Calculations on orthorhombic GaZrSc₃Si₂Te [Cmcm, No. 63] with r²SCAN+rVV10 yield a calculated band gap of 0.00 eV. With r2SCAN meta-GGA, we obtain for trigonal Si₂HCl [P3m1, No. 156] a calculated band gap of 2.10 eV. Calculations on triclinic HeLi₄Mg₂Zr₄As₂P₆ [P1, No. 1] (no spin) with r2SCAN meta-GGA yield a calculated band gap of 0.33 eV. Calculations on orthorhombic Mg₁₁EuSi₁₂O₃₆ [Pmm2, No. 25] with HSE06 hybrid DFT yield a calculated band gap of 2.32 eV. With DD-RSH-CAM with spin-orbit coupling, we obtain for trigonal B₁₄As₃P₁₁ [P3m1, No. 156] a calculated band gap of 1.25 eV. Calculations on Cs2SiSe3 [C2/m] with HSE06 hybrid DFT yield a calculated band gap of 3.16 eV. With PBE0, we obtain for monoclinic AlVP₄O₁₄ [P2₁, No. 4] a calculated band gap of 3.06 eV. With HSE06 hybrid DFT, we obtain for Na3LiDy4Pd24O32 [Imm2] (remark: 4f levels left out) a calculated band gap of 0.46 eV. With r2SCAN meta-GGA, we obtain for trigonal Hf₁₃Eu₄N₂₁ [P3, No. 143] a calculated band gap of 0.00 eV. With G0W0 with spin-orbit coupling, we obtain for tetragonal Au₂CdO₄ [I4₁/a, No. 88] a calculated band gap of 2.89 eV. Calculations on monoclinic Sn₂InCd₄Li₈SbTe₁₆ [Pm, No. 6] with HSE06 hybrid DFT yield a calculated band gap of 0.90 eV. Calculations on orthorhombic GaTeCl [Pnma, No. 62] with r²SCAN+rVV10 yield a calculated band gap of 2.57 eV. Calculations on monoclinic V₇HfMnAg₇F₄₈ [C2/m, No. 12] with r²SCANh yield a calculated band gap of 1.46 eV. With G0W0 with spin-orbit coupling, we obtain for monoclinic VAg₂CsSe₂S₂ [P2, No. 3] a calculated band gap of 1.93 eV. With DD-r²SCANH with spin-orbit coupling, we obtain for LiTaTeO6 [P42nm] a calculated band gap of 5.09 eV. Calculations on monoclinic AuAgRaGeS₄ [C2, No. 5] with DD-r²SCANH with spin-orbit coupling yield a calculated band gap of 2.19 eV. With r²SCAN+rVV10, we obtain for cubic BiNa₃Se₄ [I4̄3m, No. 217] a calculated band gap of 0.22 eV. With HSE06 hybrid DFT, we obtain for Ba2Ca(BO3)2 [C2/m] a calculated band gap of 5.89 eV. With HSE06 hybrid DFT, we obtain for GdBi6InGe4Te15 [P3] a calculated band gap of 0.71 eV. With HSE06 hybrid DFT, we obtain for CuMn14S14I [I-4] a calculated band gap of 2.96 eV. Calculations on monoclinic Hf₇CaS₁₂ [C2/m, No. 12] with r2SCAN meta-GGA yield a calculated band gap of 0.00 eV. Calculations on tetragonal GaMg₂CuSe₄ [I4̄2m, No. 121] with HSE06 hybrid DFT yield a calculated band gap of 2.22 eV. With G0W0 with spin-orbit coupling, we obtain for triclinic W₂RuSe₄ [P1̄, No. 2] a calculated band gap of 0.94 eV. Measurements on Nb2O5 (phase not stated) find a band gap of 3.4 eV (n-type). Calculations on Nb2O5 [Pbam] with rev-vdW-DF2 yield a calculated band gap of 1.67 eV. Calculations on orthorhombic Zr₁₆Li₇N₂₄ [Pmmm, No. 47] with r2SCAN meta-GGA yield a calculated band gap of 0.00 eV. With HSE06 hybrid DFT, we obtain for triclinic LiCu₄Mg₅S₅O₂₀F₅ [P1̄, No. 2] a calculated band gap of 4.29 eV. In the lab, ZnCN2 (I-42d) shows a band gap of 4.32 eV (indirect gap). Calculations on ZnCN2 [I-42d] with HSE06 hybrid DFT yield a calculated band gap of 4.85 eV. Calculations on triclinic Nb₂MoO₁₄S₂ [P1̄, No. 2] with HSE06 hybrid DFT yield a calculated band gap of 3.35 eV. With r²SCAN+rVV10, we obtain for monoclinic Ca₂O₃ [P2/c, No. 13] a calculated band gap of 3.43 eV. Calculations on Tl2MgO4 [Fd-3m] with r2SCAN meta-GGA yield a calculated band gap of 0.85 eV. Calculations on monoclinic AgY₂LiTe₄ [P2₁, No. 4] with HSE06 hybrid DFT yield a calculated band gap of 1.48 eV. Calculations on tetragonal SnMg₂PbAg₄S₈ [P4̄, No. 81] with r²SCAN+rVV10 yield a calculated band gap of 0.62 eV.